With r²SCAN+U, we obtain for RbPdCrF6 [F-43m] an E_f of -2.51 eV/atom.

Calculations on Li2CaNi9 [R-3m] with r2SCAN yield an E_f of -0.01 eV/atom.

Calculations on cobalt chloride [Pbcn] with PBE yield an E_f of -0.55 eV/atom. Experimentally, CoCl2 (hexagonal, R-3m) has a formation enthalpy of -312.5 kJ/mol (298 K).

With r2SCAN, we obtain for BaMn2P2 [I4/mmm] an E_f of -1.05 eV/atom.

Calculations on epsilon-Bi2O3 [Pccn] with r²SCAN+rVV10 yield an E_f of -1.33 eV/atom. As measured, Bi2O3 (P21/c) has a formation enthalpy of -570.7 kJ/mol (298 K, Kubaschewski thermochemical tables).

With r²SCAN+rVV10, we obtain for CuGeSiO5 [Imm2] an E_f of -1.95 eV/atom.

Calculations on lanthanum tritelluride [Cmcm] with rev-vdW-DF2 yield an E_f of -1.10 eV/atom.

Calculations on K3Ba2CaBi3 [Imm2] with PBE yield an E_f of -0.65 eV/atom.

With r2SCAN, we obtain for CaMoO3 [Pnma] an E_f of -2.61 eV/atom. Measurements on it find a formation enthalpy of -296 kcal/mol (298 K).

With r2SCAN, we obtain for RbKPbO3 [C2/c] an E_f of -1.37 eV/atom.

With r2SCAN, we obtain for RbKLaTaO5 [P4/nmm] an E_f of -2.95 eV/atom.

With r2SCAN, we obtain for CuNI [C2/m] an E_f of -0.12 eV/atom.

Calculations on YMnIr [Imma] with r2SCAN yield an E_f of -0.67 eV/atom.

Calculations on thorium oxytelluride [R-3m] with r²SCAN+rVV10 yield an E_f of -2.69 eV/atom.

With r2SCAN, we obtain for Ag2Ta4O11 [R32] an E_f of -2.57 eV/atom.

With r2SCAN, we obtain for sulvanite-type copper tantalum sulfide an E_f of -0.72 eV/atom.

With r2SCAN, we obtain for NaMnF4 [P2/c] an E_f of -2.94 eV/atom.

With r²SCAN+rVV10, we obtain for Hg3AlAsTe3 [R3m] an E_f of -0.22 eV/atom.

With r2SCAN, we obtain for LiAsSe [P2/c] an E_f of -0.72 eV/atom.

Calculations on K3MoCl6 [P21/c] with PBE yield an E_f of -1.59 eV/atom.

With r²SCANh, we obtain for Cs2NaMoF6 [Fm-3m] an E_f of -3.00 eV/atom.

Calculations on V2SiB2 [P6_3/mmc] (without spin polarization) with r2SCAN yield an E_f of -0.53 eV/atom.

Calculations on LiGaS2 [I-42d] with r²SCANh yield an E_f of -1.22 eV/atom.

Calculations on Cs2MnSnCl6 [Fm-3m] with r²SCAN+U yield an E_f of -1.79 eV/atom.

Calculations on ZrCu4Zn [F-43m] with r2SCAN yield an E_f of -0.18 eV/atom.

Calculations on Mn2Al2O7 [C2/m] with r²SCAN+U yield an E_f of -2.45 eV/atom.

Calculations on TiMnAs [Pnma] with r2SCAN yield an E_f of -0.76 eV/atom.

With r2SCAN, we obtain for LaPtZn2 [Pnma] (without spin polarization) an E_f of -0.73 eV/atom.

Calculations on SFMO [P4/mmm] with r2SCAN yield an E_f of -2.56 eV/atom.

Calculations on RbCuWS4 [I-4] with r²SCAN+rVV10 yield an E_f of -0.86 eV/atom.

With r2SCAN, we obtain for LiB4AsS3 [Pm] (without spin polarization) an E_f of -0.36 eV/atom.

Calculations on Y4NiGa12 [Im-3m] with PBE yield an E_f of -0.57 eV/atom.